1. LiInMn2Sn2 in Imma: HSE06 atomic volume 22.5 Å^3/atom
2. zinc-blende GaN in F-43m, +3% biaxial strain in the (110) plane, other dimensions held: r2SCAN energy difference ΔE with respect to the unstrained lattice 28.71 meV/atom, mean in-plane stress σ∥ (positive = tensile) 12.69 GPa
3. Co2NiAl3 in P4/mmm: r2SCAN cell length a 2.831 Å, length of lattice vector c 8.551 Å, mass density 6.239 g/cm³, average distance from each atom to its closest neighbor 2.452 Å, mean interatomic distance between aluminum and its 8 nearest neighbouring atoms 2.457 Å
4. BaAg2SeTe in P3m1: PBEsol electron band mass 0.09 m_e
5. YCoAl2 in Cmcm: r2SCAN wavenumber of the lowest-lying optical phonon at the Brillouin zone centre (negative if imaginary) 114.1 1/cm
6. Y2VAsO8 in I-4m2: LDA calculated smallest valence-to-conduction band gap at the same k-point 3.376 eV
7. MgSnZn2Te4 in I-4, same cell size and shape as CdSnZn2Te4: BEEF-vdW calculated smallest valence-to-conduction band gap at the same k-point 1.507 eV
8. Pd2B in P63/mmc: r2SCAN mass density 9.937 g/cm³, average distance from each atom to its closest neighbor 2.165 Å, cell length a 2.906 Å, length of lattice vector c 10.22 Å, average of the 3 shortest interatomic distances from the Pd site 2.165 Å [lab value: Pd2B (orthorhombic, Pnnm): density 9.93 g/cm³ (theoretical density)]
9. orthorhombic OsB2 in Pmmn, -1% biaxial strain in the (001) plane: r2SCAN atomic volume 9.0 Å^3/atom [lab value: unstrained OsB2 (Pmmn): volume 9.18 Å³/atom (diffraction)]
10. Mg4Se3Te in Cm, +1% uniaxial strain along [010]: PBEsol static dielectric constant κ 7.6
11. NaLiGeF6 in P312: r2SCAN calculated band gap 7.37 eV
12. WMoSiGe3 in Amm2: HSE06 calculated band gap 0.00 eV